At the PBEsol level, a freestanding sheet of Al2 S1 Se1 (remark: without LO-TO splitting) shows a highest-frequency Γ mode without LO–TO splitting of 486 cm^-1. According to PET-OMat-S (machine-learned potential), delafossite AgAlO2 (space group R-3m, #166) (remark: without LO-TO splitting) has a highest-frequency Γ mode without LO–TO splitting of 666 cm^-1. In experiments on it, the highest zone-centre phonon is 711 cm⁻¹ (3-layer polytype, powder, Raman). At the rev-vdW-DF2 level, hexagonal B1 P1 (space group P-6m2, #187) ((0001) in-plane biaxial strain of +1%) (remark: without LO-TO splitting) shows a highest-frequency Γ mode without LO–TO splitting of 929 cm^-1. When unstrained B1 P1 (zinc blende, F-43m) is measured, the highest zone-centre phonon is 794 cm⁻¹ (300 K, Raman scattering). At the PET-OMAD-S (machine-learned potential) level, SrAl2HfO6 (space group P4/mmm) (at 6 GPa) (remark: without LO-TO splitting) shows a highest-frequency Γ mode without LO–TO splitting of 875 cm^-1. According to r2SCAN, a freestanding sheet of Br3 Cl3 Co2 (remark: without LO-TO splitting) has a highest-frequency Γ mode without LO–TO splitting of 352 cm^-1. At the MACE-MPA-0 (machine-learned potential) level, tetragonal Ba6 O10 Si1 V1 (space group I-42m, #121) (remark: without LO-TO splitting) shows a highest-frequency Γ mode without LO–TO splitting of 847 cm^-1. At the PET-OMat-S (machine-learned potential) level, orthorhombic As2 Ge1 S2 Te2 (space group Imm2, #44) (remark: without LO-TO splitting) shows a highest-frequency Γ mode without LO–TO splitting of 332 cm^-1. At the PBEsol level, tetragonal O3 Sr1 Ti1 (space group P4mm, #99) (at 6 gigapascals) (remark: without LO-TO splitting) shows a highest-frequency Γ mode without LO–TO splitting of 571 cm^-1. As measured, O3 Sr1 Ti1 (cubic perovskite, Pm-3m) at ambient pressure has a highest zone-centre phonon of 546 cm⁻¹ (earlier experimental reports). At the MACE-MPA-0+D3(BJ) (machine-learned potential) level, rhombohedral In1 P2 Tl1 (space group R3m, #160) ((11-20) in-plane biaxial strain of -1%) (remark: without LO-TO splitting) shows a highest-frequency Γ mode without LO–TO splitting of 324 cm^-1. According to r2SCAN, a freestanding sheet of Br1 I1 Pb1 (remark: without LO-TO splitting) has a highest-frequency Γ mode without LO–TO splitting of 134 cm^-1. At the Tersoff (force field) level, Ge-IV (at 2 gigapascals) (remark: without LO-TO splitting) shows a highest-frequency Γ mode without LO–TO splitting of 307 cm^-1. When Ge (Fd-3m) at ambient pressure is measured, the highest zone-centre phonon is 301 cm⁻¹ (Raman spectroscopy). At the PBE level, hexagonal CdS (remark: without LO-TO splitting) shows a highest-frequency Γ mode without LO–TO splitting of 281 cm^-1. In the lab, CdS (F-43m) shows a highest zone-centre phonon of 246 cm⁻¹ (film, 4.1 nm, 100 K, in situ resonant Raman).